- thortveitite-type In2Ge2O7 (space group C2/m, no. 12), under biaxial strain of -1.2% in the (100) plane: HSE06 hybrid DFT lattice constant a 6.749 Å, lattice constant b 8.740 Å, lattice constant c 4.891 Å, density 5.734 g/cm³, strain normal to the (100) plane 1.172 %; vs observed: In2Ge2O7 (C2/m): a = 6.647, b = 8.773, c = 4.918 Å (300 K, X-ray diffraction, on the paper's own axes)